Crystal; Space group; System; Functional; Calculated electronic band gap [eV]; experimental value
Y2CS; R-3m, no. 166; -; DFT (PBEsol); 0.00; -
GaInY2Se; Cm, no. 8; -; hybrid DFT (HSE06); 0.00; -
InTiHf; P4/nmm, no. 129; lattice fixed to that of HfZrIn; DFT (PBEsol); 0.00; -
Sn3CuSr2; Cm, no. 8; -; hybrid DFT (HSE06); 0.00; -
Na3In2GaO6; C2/m; on the lattice of Ag3In2GaO6; DFT-LDA; 0.87; -
ilmenite-type SnCaO3; -; [11-20] axis strained uniaxially by -2%; DFT (r2SCAN); 3.83; unstrained SnCaO3 (R-3): band gap 4.4 eV (powder, optical absorption)
CuAuSc2Ge2; P3m1, no. 156; -; AM05; 0.00; -
Rb2PbCd2Se4; C2/m; +3% uniaxial strain along [010]; hybrid DFT (HSE06); 2.03; -
Li2CsSb; Fm-3m, no. 225; -; hybrid DFT (HSE06); 1.21; -
GaInTeS5; P1, no. 1; -; r²SCAN0; 3.71; -
TiHf3N; Pm-3m, no. 221; -; DFT (PBEsol); 0.00; -
Ba2Hg3Ga; Pmm2; on the lattice of Ba2Ag3Ga; DFT (r2SCAN); 0.00; -
Pb3Ge3Si2; Pmm2; -; hybrid DFT (HSE06); 0.00; -
TiC; P-6m2, no. 187; lattice fixed to that of TiN; LDA (VWN); 0.00; -
Ti3SSe5; P3m1, no. 156; -; rVV10; 0.00; -
rock-salt CdS; Fm-3m; +4.5% uniaxial strain along [001], other dimensions held; mBEEF; 0.67; unstrained CdS (phase not stated): band gap 2.5 eV (macroscopic crystal)